{"formula": "rhombohedral In₄Se₃S", "sg": "No. 160", "case": "under biaxial strain of -0.8% in the (0001) plane", "xc": "PBE+D3", "remark": "doubtful: it includes the strain energy of another functional's geometry", "energy relative to the unstrained cell [meV/atom]": 2.458}
{"formula": "orthorhombic Cd₂Zn₂S₃Te", "sg": "No. 47", "case": "lattice fixed to that of Cd₂Sn₂S₃Te", "xc": "GGA-PBEsol", "density of states within about 0.2 eV of the Fermi level [states/eV per atom]": 0.220}
{"formula": "hexagonal W₃Mn₃Pt₂", "sg": "No. 187", "case": "under biaxial strain of -3% in the (112̄0) plane", "xc": "GGA-PBEsol", "strain normal to the (11-20) plane [%]": 3.525}
{"formula": "monoclinic CrMnB₈", "sg": "No. 10", "xc": "GGA-PBE", "lattice constant a [Å]": 4.664, "lattice constant b [Å]": 2.895, "lattice constant c [Å]": 5.413, "density [g/cm³]": 4.394, "mean distance to the nearest neighbour [Å]": 1.785, "β of the conventional cell [°]": 90.10}
{"formula": "monoclinic TiNbN₂", "sg": "No. 12", "xc": "GGA-PBEsol", "formation energy [eV/atom]": -1.60}
{"formula": "hexagonal InS (indium monosulfide)", "sg": "No. 194", "xc": "PBE+D3(BJ)", "lowest optical phonon at the zone centre (negative if imaginary) [cm⁻¹]": 24.90}
{"formula": "wurtzite aluminum phosphide", "case": "uniaxially strained by +3% along [112̄0], zero transverse strain", "xc": "GGA-PBE", "calculated smallest direct gap [eV]": 2.044, "observed": "unstrained AlP (zincblende, F-43m): smallest direct gap = 3.62 eV (298 K)"}
{"formula": "monoclinic ScGaAl₂O₆", "sg": "No. 8", "xc": "MACE-MPA-0 (machine-learned potential)", "volume [Å³/atom]": 10.9}
{"formula": "orthorhombic Cs₄Cl₃Br", "sg": "No. 47", "xc": "GW (G₀W₀@PBE)", "calculated smallest direct gap [eV]": 7.204}
{"formula": "rock salt scandium nitride", "xc": "GGA-PBEsol", "remark": "without LO-TO splitting", "highest zone-center phonon [cm-1]": 303, "observed": "ScN (Fm-3m): highest zone-centre phonon = 340.7 cm⁻¹ (film, spectroscopic ellipsometry)"}
{"formula": "tetragonal Co₄Al₃Fe", "sg": "No. 123", "case": "P4/mmm-ordered, unlike-pair fraction 33%", "xc": "LDA", "density of states within about 0.4 eV of the Fermi level [states/eV per atom]": 0.587, "spin polarisation near the Fermi level [%]": 0.13, "largest spin moment on one atom [μB]": 2.737}
{"formula": "cubic K₂AgLuCl₆", "sg": "No. 225", "case": "external pressure of 1 GPa", "xc": "r²SCAN", "calculated smallest direct gap [eV]": 4.628}